Simulation summary

1. Be32Se31S [P-43m]: r2SCAN theoretical density 4.19 g/cc, ΔE vs. competing phases 1 meV per atom, atomisation energy per atom 4.12 eV per atom
2. barium thiosilicate (Ba₂SiS₄) [P2₁/m, #11]: an estimate of Ce³⁺'s light (PBEsol ΔSCF and a learned potential's force constants, scaled to measurement) predicted energy of the 5d–4f luminescence of Ce³⁺ 3.02 eV
3. MgZn₂O₃ [Cmc2₁, #36]: r²SCAN+rVV10 calculated minimum direct band gap 2.15 eV [observed: MgZn2O3 (alloy, P63mc): band gap 3.99 eV (film, optical transmission)]
4. Ba₅Bi₂O₂ [P4/mmm, #123]: HSE06 calculated minimum direct band gap 0.72 eV, calculated band gap in the presence of spin-orbit coupling 0.17 eV
5. LaBiOTe2 [P4/nmm]: optB86b-vdW volume per atom 29.1 Å3/atom
6. Ti₂Ge₃Si [Pmma, #51]: r2SCAN volume per atom 15.6 Å3/atom
7. Nb₃Mo₂Ru [Cmmm, #65]: r2SCAN B0 234 GPa
8. NaSn₄Se₅(310) surface [I4/m, #87]: r²SCAN+rVV10 workfunction 4.53 eV